Relaxed structures from a DFT study of P on S's site in PbS (Fm-3m)

They can include metastable forms and reference structures, such as a clean host or a free molecule. Learned potentials proposed many of the starting structures, and made any amorphous part.

A periodic cell (PPb27S26, charge -1), relaxed in r2SCAN+rVV10:
54
Lattice="8.9129 0 -8.9129 0 8.9129 -8.9129 8.9129 8.9129 0" pbc="T T T"
Pb 8.946 8.925 -17.8
Pb 11.897 11.885 -17.733
S 8.888 8.908 -14.862
P 11.884 11.885 -14.861
Pb 14.778 11.886 -14.852
S 14.843 14.85 -14.889
Pb 11.9 8.989 -14.838
Pb 9.006 11.891 -14.846
Pb 11.91 14.785 -14.832
Pb 11.886 11.885 -11.96
Pb 5.963 5.936 -11.872
S 8.881 5.946 -11.893
S 5.923 8.901 -11.905
Pb 8.939 8.925 -11.873
S 11.861 8.904 -11.888
Pb 14.862 8.923 -11.877
S 8.889 11.88 -11.874
S 14.848 11.876 -11.894
Pb 8.951 14.848 -11.862
S 11.853 14.86 -11.891
Pb 5.941 2.975 -8.904
S 8.902 2.975 -8.923
Pb 3.003 5.934 -8.874
S 5.931 5.944 -8.947
Pb 8.954 5.94 -8.877
S 11.874 5.953 -8.949
S 2.967 8.907 -8.939
Pb 5.956 8.924 -8.893
S 8.903 8.911 -8.92
Pb 11.905 8.935 -8.882
S 14.854 8.91 -8.94
S 5.953 11.882 -8.939
Pb 8.945 11.892 -8.886
S 11.883 11.888 -8.91
Pb 5.973 14.854 -8.883
S 8.897 14.866 -8.933
S 5.925 2.962 -5.959
S 2.946 5.92 -5.968
S 8.876 5.955 -5.955
S 5.939 8.9 -5.968
S 11.871 8.937 -5.957
Pb 5.942 0.015 -5.93
Pb 2.979 2.977 -5.941
Pb 0.04 5.929 -5.914
Pb 5.95 5.931 -5.919
Pb 8.952 8.938 -5.925
S 8.923 11.884 -5.945
Pb 2.986 0.02 -2.974
Pb 0.02 2.977 -2.976
S 2.96 2.969 -2.998
Pb 5.929 2.971 -2.984
Pb 2.997 5.931 -2.966
S 5.915 5.943 -3
S 8.884 8.903 -2.976

A periodic cell (PPb27S26, charge +1), relaxed in r2SCAN+rVV10 with forces of up to 0.10 eV/Å left:
54
Lattice="8.9129 0 -8.9129 0 8.9129 -8.9129 8.9129 8.9129 0" pbc="T T T"
Pb 11.955 11.975 -17.701
Pb 8.933 6.007 -14.859
S 8.922 8.907 -14.851
Pb 11.915 9.005 -14.859
P 12.499 12.572 -14.869
S 14.126 14.072 -14.855
Pb 14.874 17.766 -14.85
Pb 8.919 11.85 -14.846
Pb 11.988 12 -12.018
S 8.936 5.961 -11.857
S 5.966 8.892 -11.887
Pb 8.945 8.924 -11.866
S 11.917 8.956 -11.908
S 14.902 11.837 -11.87
S 8.934 11.902 -11.898
Pb 14.81 14.796 -11.902
S 11.889 14.93 -11.871
Pb 11.864 5.992 -11.839
Pb 5.973 11.838 -11.825
Pb 8.88 14.857 -11.824
S 5.925 5.896 -8.985
Pb 8.865 5.934 -8.966
Pb 5.939 8.855 -8.963
Pb 11.893 9.017 -8.956
Pb 14.864 11.826 -8.971
Pb 8.988 11.892 -8.959
Pb 11.836 14.891 -8.974
S 8.889 2.969 -8.91
S 11.87 5.999 -8.939
S 2.964 8.925 -8.902
S 8.897 8.903 -8.896
S 14.842 8.874 -8.918
S 5.958 11.828 -8.933
S 11.889 11.924 -8.921
Pb 5.873 14.772 -8.899
S 8.906 14.857 -8.898
S 6.191 2.673 -5.951
Pb 5.88 5.842 -5.963
Pb 11.491 6.232 -5.964
Pb 3.006 3.07 -5.926
S 8.646 5.885 -5.915
S 2.734 6.25 -5.94
S 5.886 8.583 -5.946
Pb 8.953 8.951 -5.939
S 11.916 9.223 -5.942
Pb 6.207 11.466 -5.929
S 9.13 11.897 -5.949
S 3.011 3.024 -2.958
S 8.937 8.934 -2.978
Pb 2.99 0.092 -2.927
Pb 0.087 2.992 -2.927
S 5.948 5.903 -2.918
Pb 5.948 8.845 -2.916
Pb 0.017 0.025 -0.009

A periodic cell (PPb64S63, charge -1), relaxed in r2SCAN+rVV10:
128
Lattice="-11.8838 0 11.8838 0 11.8838 11.8838 -11.8838 11.8838 0" pbc="T T T"
Pb -2.97 2.97 0.006
Pb -8.921 8.918 0.004
Pb -2.973 0.012 2.963
S -3.025 2.969 2.963
S -5.949 5.946 2.959
Pb -2.974 5.927 2.963
Pb -11.88 8.918 2.963
S -8.923 8.867 2.962
Pb -5.965 8.916 2.96
S -11.9 11.877 2.964
S -5.947 2.969 5.938
Pb -2.977 2.969 5.92
S -8.926 5.947 5.937
Pb -5.957 5.936 5.927
S -2.985 5.942 5.934
Pb -0.007 5.935 5.93
S -11.898 8.912 5.936
Pb -8.925 8.916 5.92
S -5.952 8.911 5.933
S -14.868 11.88 5.935
Pb -11.89 11.888 5.93
S -8.925 11.876 5.937
Pb -5.957 11.886 5.928
S -11.901 14.853 5.941
Pb -8.921 0.012 8.912
Pb -11.879 2.97 8.915
S -8.922 2.969 8.86
Pb -5.965 2.969 8.909
S -11.897 5.943 8.905
Pb -8.922 5.926 8.911
S -5.951 5.942 8.9
Pb -2.981 5.934 8.904
S -14.866 8.911 8.903
Pb -11.888 8.911 8.906
S -8.924 8.911 8.903
Pb -5.959 8.911 8.903
S -2.982 8.911 8.902
Pb -0.004 8.912 8.906
S -17.834 11.88 8.901
Pb -14.865 11.888 8.904
S -11.896 11.88 8.905
Pb -8.922 11.895 8.901
S -5.951 11.88 8.901
S -14.865 14.853 8.903
Pb -11.88 14.854 8.903
S -8.923 14.853 8.948
Pb -5.963 14.852 8.898
S -11.897 17.827 8.904
Pb -8.923 17.811 8.901
Pb -11.885 0.006 11.884
S -11.897 2.97 11.872
S -14.864 5.943 11.872
Pb -11.886 5.934 11.883
S -8.922 5.947 11.867
Pb -5.955 5.935 11.878
S -17.833 8.911 11.871
Pb -14.863 8.911 11.881
S -11.895 8.911 11.874
Pb -8.922 8.905 11.888
S -5.949 8.91 11.871
Pb -2.979 8.912 11.881
S -20.805 11.877 11.868
Pb -17.839 11.887 11.879
S -14.864 11.88 11.873
Pb -11.888 11.886 11.881
S -8.921 11.875 11.869
Pb -5.953 11.885 11.877
S -2.979 11.88 11.872
S -17.828 14.853 11.868
Pb -14.866 14.853 11.889
S -11.899 14.854 11.87
Pb -8.918 14.853 11.881
S -5.942 14.853 11.866
S -14.865 17.826 11.872
Pb -11.889 17.821 11.88
S -8.922 17.832 11.868
Pb -5.953 17.821 11.877
S -11.895 20.796 11.874
Pb -20.802 14.854 11.96
S -11.903 5.947 14.847
S -14.866 8.911 14.845
Pb -11.881 8.906 14.847
Pb -5.965 8.907 14.844
S -8.923 8.956 14.846
S -17.833 11.875 14.843
Pb -14.868 11.895 14.847
S -11.901 11.875 14.848
Pb -8.922 11.887 14.847
S -5.947 11.875 14.844
Pb -20.805 11.968 14.848
P -20.806 14.854 14.847
Pb -17.916 14.853 14.844
S -14.821 14.853 14.846
S -8.922 14.854 14.847
Pb -5.956 14.854 14.843
Pb -20.805 17.74 14.848
S -17.835 17.829 14.842
Pb -14.868 17.811 14.846
S -11.902 17.832 14.847
Pb -8.921 17.819 14.848
S -14.866 20.795 14.845
Pb -23.692 14.854 14.851
Pb -11.888 14.853 14.851
Pb -20.809 14.853 17.737
Pb -14.866 8.911 17.81
S -11.898 8.911 17.82
Pb -8.925 8.907 17.804
S -14.867 11.88 17.818
Pb -11.891 11.885 17.816
S -8.925 11.876 17.822
Pb -5.956 11.886 17.813
S -17.833 14.852 17.819
Pb -14.871 14.852 17.805
S -11.903 14.853 17.828
Pb -8.926 14.854 17.813
S -20.81 17.83 17.819
Pb -17.841 17.819 17.812
S -14.869 17.826 17.817
Pb -11.892 17.822 17.816
S -17.836 20.794 17.816
Pb -14.866 20.795 17.81
Pb -14.865 11.888 20.788
S -11.896 11.88 20.79
S -14.865 14.853 20.788
S -17.836 17.826 20.784
Pb -14.864 17.817 20.788
S -20.807 20.795 20.787
Pb -17.842 20.795 20.786

A periodic cell (PPb27S26, charge -1), relaxed in HSE06:
54
Lattice="8.9129 0 -8.9129 0 8.9129 -8.9129 8.9129 8.9129 0" pbc="T T T"
Pb 8.946 8.928 -17.797
Pb 11.901 11.889 -17.721
S 8.888 8.908 -14.864
P 11.878 11.883 -14.863
S 14.839 14.855 -14.889
Pb 11.905 9.002 -14.838
Pb 9.02 11.888 -14.842
Pb 14.769 11.887 -14.846
Pb 11.913 14.773 -14.832
Pb 11.896 11.887 -11.971
Pb 5.963 5.939 -11.867
S 8.875 5.943 -11.901
S 5.919 8.903 -11.91
Pb 8.941 8.929 -11.872
S 11.858 8.906 -11.893
Pb 14.87 8.924 -11.875
S 8.89 11.88 -11.879
S 14.847 11.878 -11.895
Pb 8.95 14.851 -11.863
S 11.85 14.857 -11.903
S 5.928 5.945 -8.952
Pb 5.944 2.974 -8.89
S 8.905 2.973 -8.922
Pb 3.003 5.929 -8.871
Pb 8.953 5.941 -8.877
S 11.865 5.951 -8.945
S 2.963 8.909 -8.939
Pb 5.96 8.929 -8.887
S 8.902 8.911 -8.926
Pb 11.908 8.938 -8.878
S 14.85 8.905 -8.944
S 5.949 11.881 -8.939
Pb 8.95 11.889 -8.88
S 11.881 11.884 -8.903
Pb 5.967 14.848 -8.88
S 8.893 14.863 -8.933
S 5.907 2.963 -5.96
S 2.949 5.914 -5.967
S 8.882 5.948 -5.961
S 5.935 8.902 -5.969
S 11.866 8.941 -5.961
Pb 5.946 0.025 -5.927
Pb 2.977 2.974 -5.939
Pb 0.049 5.928 -5.915
Pb 5.955 5.928 -5.919
Pb 8.953 8.939 -5.923
S 8.926 11.885 -5.947
Pb 2.991 0.023 -2.971
Pb 0.028 2.975 -2.975
S 2.955 2.968 -3.009
Pb 5.932 2.974 -2.984
Pb 2.999 5.927 -2.962
S 5.91 5.941 -3.004
S 8.886 8.908 -2.977

A periodic cell (PPb27S26, net moment 1 μB), relaxed in HSE06:
54
Lattice="8.9129 0 -8.9129 0 8.9129 -8.9129 8.9129 8.9129 0" pbc="T T T"
Pb 14.89 14.868 -17.788
Pb 11.915 11.887 -17.743
S 8.879 8.925 -14.885
P 11.878 11.884 -14.868
Pb 14.797 11.886 -14.855
S 14.834 14.845 -14.887
Pb 5.967 8.907 -14.826
Pb 11.908 8.962 -14.825
Pb 9.002 11.885 -14.827
Pb 11.921 14.806 -14.817
Pb 8.924 2.978 -11.875
Pb 5.982 5.946 -11.851
S 8.89 5.936 -11.915
Pb 3.006 8.909 -11.865
S 5.917 8.92 -11.91
Pb 8.953 8.903 -11.867
S 11.861 8.933 -11.911
Pb 14.884 8.917 -11.855
Pb 5.95 11.892 -11.874
S 8.937 11.881 -11.934
Pb 11.89 11.884 -11.946
S 14.866 11.879 -11.879
S 11.856 14.845 -11.905
Pb 8.958 14.869 -11.855
S 8.875 2.973 -8.953
Pb 5.96 2.973 -8.914
S 5.91 5.938 -8.937
Pb 8.949 5.949 -8.882
S 11.85 5.919 -8.937
Pb 3.007 5.955 -8.869
Pb 0.033 8.913 -8.881
S 2.947 8.922 -8.944
Pb 5.966 8.908 -8.883
S 8.884 8.919 -8.943
Pb 11.909 8.912 -8.882
S 14.826 8.916 -8.937
S 5.891 11.883 -8.887
Pb 8.926 11.883 -8.9
S 11.839 11.88 -8.909
S 8.883 14.845 -8.946
S 2.949 5.887 -5.974
S 8.881 5.919 -5.978
S 5.918 8.935 -5.969
S 11.858 8.969 -5.973
S 8.917 11.878 -5.988
Pb 2.976 2.978 -5.931
S 5.903 2.976 -5.933
Pb 0.053 5.954 -5.906
Pb 5.965 5.952 -5.9
Pb 8.956 8.912 -5.921
S 2.986 2.974 -3.015
S 5.912 5.936 -3
Pb 3.013 5.954 -2.953
S 8.887 8.921 -3.001

A periodic cell (PPb27S26, charge +1), relaxed in HSE06:
54
Lattice="8.9129 0 -8.9129 0 8.9129 -8.9129 8.9129 8.9129 0" pbc="T T T"
Pb 11.968 11.98 -17.716
Pb 8.961 6.013 -14.865
Pb 11.903 8.973 -14.855
P 12.506 12.575 -14.867
S 14.122 14.068 -14.855
Pb 5.964 8.885 -14.849
S 8.907 8.899 -14.85
Pb 8.893 11.843 -14.842
Pb 11.996 12.001 -12.008
S 8.935 5.962 -11.853
S 5.965 8.89 -11.886
Pb 8.948 8.929 -11.861
S 11.917 8.955 -11.899
S 14.891 11.843 -11.878
S 8.935 11.905 -11.889
Pb 14.801 14.793 -11.881
S 11.893 14.919 -11.879
Pb 11.856 5.998 -11.834
Pb 5.98 11.833 -11.818
Pb 8.874 14.856 -11.824
S 5.929 5.898 -8.982
Pb 8.86 5.936 -8.971
Pb 5.941 8.856 -8.967
Pb 11.895 9.019 -8.955
Pb 14.875 11.82 -8.977
Pb 8.994 11.892 -8.963
Pb 11.828 14.898 -8.979
S 8.892 2.971 -8.917
S 11.878 5.989 -8.932
S 2.964 8.926 -8.908
S 8.898 8.906 -8.89
S 14.838 8.873 -8.92
S 5.951 11.836 -8.922
S 11.882 11.921 -8.915
S 8.905 14.854 -8.905
S 6.183 2.679 -5.954
Pb 5.906 5.871 -5.963
Pb 11.493 6.219 -5.967
S 9.12 11.885 -5.952
Pb 2.985 3.043 -5.926
S 8.658 5.884 -5.912
S 2.738 6.242 -5.937
S 5.887 8.598 -5.949
Pb 8.973 8.956 -5.939
S 11.912 9.213 -5.944
Pb 6.198 11.479 -5.927
S 3.01 3.024 -2.963
S 8.938 8.935 -2.987
Pb 2.986 0.094 -2.927
Pb 0.092 2.989 -2.924
S 5.952 5.905 -2.917
Pb 5.945 8.846 -2.911
Pb 0.022 0.03 -0.014
Pb 5.866 5.859 -0.007

A periodic cell (PPb27S26, charge -1), relaxed in DD-RSH-CAM with forces of up to 0.11 eV/Å left:
54
Lattice="8.9129 0 -8.9129 0 8.9129 -8.9129 8.9129 8.9129 0" pbc="T T T"
Pb 8.943 8.93 -17.797
Pb 11.907 11.893 -17.718
S 8.89 8.909 -14.863
P 11.874 11.885 -14.864
Pb 14.761 11.883 -14.855
S 14.84 14.857 -14.886
Pb 11.906 9.012 -14.839
Pb 9.018 11.888 -14.841
Pb 11.91 14.764 -14.836
Pb 11.891 11.888 -11.977
Pb 5.96 5.939 -11.866
S 8.875 5.942 -11.898
S 5.918 8.902 -11.908
Pb 8.937 8.93 -11.873
S 11.859 8.906 -11.891
S 8.89 11.881 -11.876
S 14.848 11.878 -11.894
Pb 8.948 14.852 -11.866
S 11.852 14.858 -11.905
S 5.934 5.948 -8.953
Pb 5.947 2.975 -8.89
S 8.911 2.976 -8.92
Pb 3.008 5.932 -8.877
Pb 8.954 5.941 -8.876
S 11.863 5.952 -8.943
S 2.963 8.911 -8.939
Pb 5.961 8.931 -8.886
S 8.907 8.909 -8.926
Pb 11.907 8.931 -8.882
S 14.851 8.903 -8.945
S 5.952 11.881 -8.944
Pb 8.942 11.886 -8.886
S 11.877 11.882 -8.909
Pb 5.961 14.845 -8.884
S 8.893 14.864 -8.93
S 5.916 2.964 -5.956
S 2.948 5.924 -5.963
S 8.884 5.947 -5.961
S 5.935 8.897 -5.967
S 11.868 8.93 -5.96
Pb 5.949 0.027 -5.929
Pb 2.983 2.974 -5.939
Pb 0.044 5.934 -5.914
Pb 5.96 5.928 -5.922
Pb 8.945 8.933 -5.923
S 8.923 11.887 -5.946
Pb 2.988 0.02 -2.97
Pb 0.024 2.972 -2.971
S 2.955 2.966 -3.001
Pb 5.933 2.973 -2.983
Pb 2.999 5.928 -2.954
S 5.911 5.941 -3.003
Pb 5.958 8.922 -2.966
S 8.888 8.907 -2.973

A periodic cell (PPb27S26, net moment 1 μB), relaxed in DD-RSH-CAM:
54
Lattice="8.9129 0 -8.9129 0 8.9129 -8.9129 8.9129 8.9129 0" pbc="T T T"
Pb 14.889 14.868 -17.788
Pb 11.914 11.886 -17.745
S 8.877 8.924 -14.884
P 11.877 11.885 -14.869
Pb 14.799 11.886 -14.855
S 14.836 14.845 -14.887
Pb 5.964 8.908 -14.826
Pb 11.908 8.959 -14.825
Pb 8.999 11.885 -14.828
Pb 11.921 14.81 -14.817
Pb 5.981 5.947 -11.853
S 8.889 5.933 -11.913
Pb 3.006 8.91 -11.867
S 5.918 8.921 -11.909
Pb 8.953 8.903 -11.868
S 11.861 8.934 -11.908
Pb 14.882 8.915 -11.856
Pb 5.948 11.891 -11.877
S 8.932 11.882 -11.929
Pb 11.89 11.884 -11.944
S 14.867 11.879 -11.878
S 11.856 14.844 -11.902
Pb 8.958 14.869 -11.856
S 8.874 2.973 -8.954
Pb 5.956 2.973 -8.91
S 5.912 5.936 -8.938
S 11.851 5.918 -8.939
Pb 3.007 5.954 -8.868
Pb 8.95 5.95 -8.881
Pb 0.034 8.911 -8.881
S 2.948 8.921 -8.946
Pb 5.965 8.908 -8.883
S 8.884 8.921 -8.943
Pb 11.909 8.912 -8.881
S 14.829 8.918 -8.938
S 5.896 11.884 -8.892
Pb 8.928 11.883 -8.897
S 11.84 11.88 -8.909
S 8.883 14.843 -8.946
S 2.95 5.887 -5.973
S 8.879 5.919 -5.977
S 5.92 8.935 -5.969
S 11.858 8.969 -5.972
S 8.917 11.878 -5.987
Pb 2.975 2.978 -5.932
S 5.902 2.976 -5.933
Pb 0.054 5.953 -5.907
Pb 5.964 5.952 -5.901
Pb 8.957 8.913 -5.921
Pb 0.015 2.978 -2.966
S 2.985 2.975 -3.015
S 5.913 5.934 -2.999
Pb 3.012 5.954 -2.954
S 8.886 8.922 -2.999

A periodic cell (PPb27S26, charge +1), relaxed in DD-RSH-CAM:
54
Lattice="8.9129 0 -8.9129 0 8.9129 -8.9129 8.9129 8.9129 0" pbc="T T T"
Pb 11.964 11.975 -17.725
Pb 8.954 6.015 -14.865
Pb 11.896 8.983 -14.855
P 12.507 12.579 -14.87
S 14.123 14.068 -14.852
S 8.902 8.899 -14.849
Pb 8.901 11.839 -14.841
Pb 14.88 17.79 -14.849
Pb 11.995 11.997 -12
S 8.939 5.963 -11.852
S 5.966 8.892 -11.889
Pb 8.95 8.93 -11.857
S 11.919 8.955 -11.898
S 14.888 11.845 -11.882
S 8.935 11.906 -11.888
Pb 14.805 14.796 -11.886
S 11.898 14.916 -11.885
Pb 11.859 6.001 -11.837
Pb 5.984 11.834 -11.821
Pb 8.876 14.857 -11.824
S 5.93 5.899 -8.982
Pb 8.859 5.936 -8.969
Pb 5.94 8.856 -8.967
Pb 11.895 9.016 -8.954
Pb 14.874 11.82 -8.976
Pb 8.99 11.892 -8.964
Pb 11.827 14.899 -8.975
S 8.887 2.971 -8.918
S 11.88 5.987 -8.929
S 2.964 8.923 -8.908
S 8.897 8.907 -8.886
S 14.835 8.873 -8.917
S 5.946 11.838 -8.916
S 11.875 11.918 -8.911
S 8.904 14.853 -8.904
S 6.19 2.674 -5.957
Pb 5.9 5.862 -5.965
Pb 11.489 6.226 -5.971
S 9.123 11.886 -5.955
Pb 2.993 3.051 -5.924
S 8.654 5.881 -5.907
S 2.73 6.244 -5.935
S 5.882 8.596 -5.949
Pb 8.977 8.952 -5.939
S 11.919 9.216 -5.945
Pb 6.202 11.478 -5.925
S 3.01 3.025 -2.965
S 8.939 8.936 -2.992
Pb 2.988 0.092 -2.928
Pb 0.092 2.989 -2.924
S 5.958 5.908 -2.918
Pb 5.945 8.846 -2.911
Pb 0.021 0.03 -0.016
Pb 5.864 5.86 -0.005
